Simulation summary

Task: estimate the r2SCAN result for AlSc4N3(10-12) (P63/mmc).
Answer: surface formation energy 1.74 J m⁻²

Task: estimate the r2SCAN, from the Fermi surface result for AlFe5Si4 (P4/mmm).
Answer: average plasma frequency 4.02 eV

Task: estimate the r2SCAN result for ZrAs (Fm-3m).
Answer: calculated band gap 0.00 eV
In experiments on ZrAs (P63/mmc), the band gap is 0 eV (metallic, no gap).

Task: estimate the r2SCAN result for AlFe8 (I4/mmm).
Answer: D_calc 7.34 g/cm^3, decomposition energy ΔEd (compound minus competing phases) 28 meV atom⁻¹, atomization energy per atom 4.61 eV per atom and density of states at the Fermi energy 0.62 per eV per atom